Calculated properties

According to PBEsol, Mn at the Mg position in Ga1 Mg1 Ni2 (space group #225) (sublattice concentration 1/8) has a DOS near EF (about ±0.4 eV) of 0.581 states/eV per atom, a spin polarization near the Fermi level of -5.68 %, a total spin moment ms of the cell of 4.298 μB and a maximum local spin moment of 3.234 μB.

At the LDA+U level, Na2 O6 Ti1 W1 (space group #146) (remark: doubtful) shows a volume per atom of 10.9 Å^3/atom.

According to r²SCAN, rhombohedral aluminum carbide (11-20) (thickness t = 8.3 Å) has a CBM depth below vacuum of 3.65 eV.

At the PW91 level, Cl at the O position in manganese(II) oxide (space group #166) (sublattice concentration 1/14) (remark: doubtful: it includes the strain energy of another functional's geometry) shows an energy of substitution of 3.41 eV.

At the WC level, W at the Ti position (site 2 of 2) in Hf1 N2 Ti1 (space group #10) (sublattice concentration 1/6) (remark: doubtful: it includes the strain energy of another functional's geometry) shows an energy of substitution of 3.55 eV.

At the LDA level, O3 Rb2 Sn2 (space group #166) shows a volume per atom of 21.5 Å^3/atom. As measured, it has a volume of 23.07 Å³/atom (diffraction).

According to r²SCAN, the (10-11) surface of Ag (space group R-3m) (12.3 Å film) has an avg. NN distance rNN of 2.867 Å, a distance between the top and bottom atomic planes of the slab of 10.86 Å and a closest atom–atom distance of 2.834 Å.

According to PBE+D3, Mg1 O4 Zn3 (010) (space group #8) (thickness t = 6.5 Å) has a VBM depth below vacuum of 5.89 eV.

At the PBEsol level, Ge2 Pt1 Ti1 (100) (space group #31) (thickness t = 5.5 Å) shows a theoretical E_gap of 0.00 eV.

At the PBE0@PBE level, Mg at the Zn position (next to 4 S) in Cd1 S3 Se1 Zn3 (space group #156) (1 in every 12, with +3% equibiaxial strain parallel to (0001) in the ordered crystal's frame) shows a theoretical largest energy gap near the Fermi level of 3.239 eV and a theoretical energy separation between the highest filled and lowest empty states of 3.239 eV.

According to PBE, Al6 As1 P2 Sb3 (010) (space group #8) (thickness t = 6.2 Å) (remark: doubtful: it includes the strain energy of another functional's geometry) has a surface energy σ of 0.65 J/m².

According to r²SCAN, β-MgPd3 (space group Pm-3m) has a unit-cell edge length a of 3.932 Å.

At the PBE+D3(BJ) level, lithium indium telluride (11-20) (space group #156) (thickness t = 9.2 Å) shows a CBM depth below vacuum of 4.26 eV.

At the PBE level, a neutral O vacancy (next to 1 Ti) in Hf2ZrTiO8 (space group Pm) (24-atom cell, from the pure elements) (remark: doubtful: it includes the strain energy of another functional's geometry) shows a ΔEf of 5.54 eV.

At the r²SCAN level, a neutral Cu interstitial in GaAl2PAs2 (space group Cm) (36-atom cell, from the pure elements) shows a ΔEf of 2.24 eV.

At the PBE level, Si substituting for Bi in a sheet of BiSbTe3 (12.5% Si) (remark: doubtful) shows a total spin moment ms of the cell of 0.500 μB and a maximum local spin moment of 0.063 μB.